Volume, by material and method

tetragonal CsAuI3 (I4/mmm)
- calculated, DFT-PBE: 44.84 Å³/atom
- calculated, DFT-r2SCAN: 42.8 Å³/atom
- calculated, DFT-HSE06: 44.63 Å³/atom
- lab: 41.49 Å³/atom (297 K, diffraction)

Th2Se5 (Pbcn)
- calculated, PBE0: 24.42 Å³/atom
- calculated, DFT-PBEsol: 23.69 Å³/atom
- calculated, DFT-PBE: 24.74 Å³/atom
- lab: 24.07 Å³/atom (diffraction)

Na2Mn2(C2O4)3·2H2O (P21/c)
- calculated, r2SCAN+U+rVV10: 11.44 Å³/atom
- lab: 11.80 Å³/atom (130 K, diffraction)

NiAs-type TiTe (P63/mmc)
- calculated, DFT-PBEsol: 20.38 Å³/atom
- calculated, DFT-PBE: 21.35 Å³/atom
- calculated, DFT-HSE06: 20.62 Å³/atom
- lab: 20.34 Å³/atom (diffraction)

NaInAs2O7 (C2/c)
- calculated, DFT-r2SCAN: 13.38 Å³/atom
- lab: 13.10 Å³/atom (293 K, diffraction)

Rb6InP3S14 (C2/c)
- calculated, r2SCAN+rVV10: 27.61 Å³/atom
- lab: 28.03 Å³/atom (293 K, diffraction)

Na4Cd2Si3O10 (C2/c)
- calculated, DFT-r2SCAN: 13.22 Å³/atom
- lab: 13.24 Å³/atom (diffraction)
- lab: 12.69 Å³/atom (diffraction)

KInSe2 (C2/c)
- calculated, DFT-r2SCAN: 32.17 Å³/atom
- calculated, DFT-PBE: 33.42 Å³/atom
- calculated, PBE0: 32.54 Å³/atom
- lab: 31.17 Å³/atom (diffraction)

CaCrSi4O10 (P4/ncc)
- calculated, r2SCAN+U: 12.93 Å³/atom
- lab: 12.86 Å³/atom (diffraction)
- lab: 12.86 Å³/atom (diffraction)

Na2GeTeO6 (P-31c)
- calculated, DFT-PBE: 12.6 Å³/atom
- calculated, DFT-HSE06: 12.02 Å³/atom
- calculated, DFT-r2SCAN: 11.96 Å³/atom
- lab: 11.96 Å³/atom (diffraction)

Li2RhAl (F-43m)
- calculated, DFT-PBE: 13.48 Å³/atom
- calculated, DFT-PBEsol: 13.07 Å³/atom
- calculated, DFT (LDA): 12.75 Å³/atom
- lab: 13.57 Å³/atom (diffraction)

Li2Th(AsO4)2 (P21/c)
- calculated, DFT-r2SCAN: 13.02 Å³/atom
- lab: 13.12 Å³/atom (293 K, diffraction)

YBe2B4O8(BO3) (Pna21)
- calculated, DFT-r2SCAN: 9.72 Å³/atom
- lab: 9.71 Å³/atom (293 K, diffraction)

Pr2Zn6Ge3 (P-62m)
- calculated, DFT-r2SCAN: 18.76 Å³/atom
- calculated, DFT-PBE: 19.25 Å³/atom
- lab: 18.90 Å³/atom (diffraction)

orthorhombic LaGaO3 (Pnma)
- calculated, DFT-r2SCAN: 11.82 Å³/atom
- calculated, DFT (LDA): 11.38 Å³/atom
- calculated, DFT-PBEsol: 11.74 Å³/atom
- lab: 11.78 Å³/atom (diffraction)
- lab: 11.74 Å³/atom (diffraction)

C5H8FNO2 (P212121)
- calculated, r2SCAN+rVV10: 7.9 Å³/atom
- lab: 8.17 Å³/atom (100 K, diffraction)